Simulation summary

Al₃GaN₄ in P-43m, no. 215 by PBE (remark: without LO-TO splitting) => highest optical phonon frequency at Γ 692 cm-1
LaHfNO2 in Pmma by SevenNet-0 (machine-learned potential) (remark: without LO-TO splitting) => highest optical phonon frequency at Γ 822 cm-1
BeZnS2 in P-6m2 by MACE-MPA-0 (machine-learned potential) (remark: without LO-TO splitting) => highest optical phonon frequency at Γ 432 cm-1
Al₃PAs₂ in P3m1, no. 156 by MACE-MPA-0 (machine-learned potential) (remark: without LO-TO splitting) => highest optical phonon frequency at Γ 408 cm-1
B₂NAs in P-6m2, no. 187 by rev-vdW-DF2 (remark: without LO-TO splitting) => highest optical phonon frequency at Γ 1187 cm-1
Föppl-structure lithium peroxide, +1.6% axial strain in the [11-20] direction by PBE (remark: without LO-TO splitting) => highest optical phonon frequency at Γ 799 cm-1; vs expt.: unstrained LiO (P63/mmc): highest zone-centre phonon = 788 cm⁻¹ (powder, Raman)
SiWO₅ in Amm2, no. 38 by MACE-MPA-0 (machine-learned potential) (remark: without LO-TO splitting) => highest optical phonon frequency at Γ 853 cm-1
β-lithium aluminide, biaxial ε∥ = -1.5%, (001) plane by revPBE (remark: without LO-TO splitting) => highest optical phonon frequency at Γ 389 cm-1
BaB₂C₆ in Amm2, no. 38 by PET-OMat-S (machine-learned potential) (remark: without LO-TO splitting) => highest optical phonon frequency at Γ 1389 cm-1
niobium phosphide in I4₁md, no. 109, biaxial ε∥ = +1%, (001) plane by revPBE (remark: without LO-TO splitting) => highest optical phonon frequency at Γ 377 cm-1; vs expt.: unstrained NbP (non-centrosymmetric body-centred tetragonal (NbAs type), I41md): highest zone-centre phonon = 389.2 cm⁻¹ (single crystal, 300 K, polarized micro-Raman)
WTiNb₂S₈ in Cm, no. 8 by MACE-MPA-0 (machine-learned potential) (remark: without LO-TO splitting) => highest optical phonon frequency at Γ 429 cm-1
CoMn in P-6m2, no. 187 by MACE-MPA-0 (machine-learned potential) (remark: without LO-TO splitting) => highest optical phonon frequency at Γ 182 cm-1
Ge3Si in R-3m, +0.5% biaxial strain in the (0001) plane by PET-MAD-S 1.6 (machine-learned potential) (remark: without LO-TO splitting) => highest optical phonon frequency at Γ 463 cm-1
calcium zirconate in P4mm, no. 99 by PBEsol (remark: without LO-TO splitting) => highest optical phonon frequency at Γ 594 cm-1
CdPbSe₂ in P3m1, no. 156 by PBE (remark: without LO-TO splitting) => highest optical phonon frequency at Γ 167 cm-1
Al₄As₃Sb in Pmm2, no. 25 by PBE (remark: without LO-TO splitting) => highest optical phonon frequency at Γ 365 cm-1
alpha-cadmium sulfate by PET-OMAD-S (machine-learned potential) (remark: without LO-TO splitting) => highest optical phonon frequency at Γ 1108 cm-1
In₄S₅Se in C2, no. 5 by r²SCAN (remark: without LO-TO splitting) => highest optical phonon frequency at Γ 334 cm-1
cubic perovskite rubidium magnesium fluoride in Pm-3m, no. 221 by PBE (remark: without LO-TO splitting) => highest optical phonon frequency at Γ 363 cm-1
HgY in Pm-3m, no. 221 by PBE (remark: without LO-TO splitting) => highest optical phonon frequency at Γ 93 cm-1
InGaPAs in R3m, -1% biaxial strain in the (0001) plane by PET-OMat-S (machine-learned potential) (remark: without LO-TO splitting) => highest optical phonon frequency at Γ 329 cm-1
Mo₂Se₃S, nanosheet by PBE (remark: without LO-TO splitting) => highest optical phonon frequency at Γ 400 cm-1
AlInO₃ in P6₃/mmc, no. 194 by SevenNet-0 (machine-learned potential) (remark: without LO-TO splitting) => highest optical phonon frequency at Γ 714 cm-1
AlLuP₂ in P3m1, no. 156, lattice fixed to that of ScAlP₂ by PET-OMAD-S (machine-learned potential) (remark: without LO-TO splitting) => highest optical phonon frequency at Γ 428 cm-1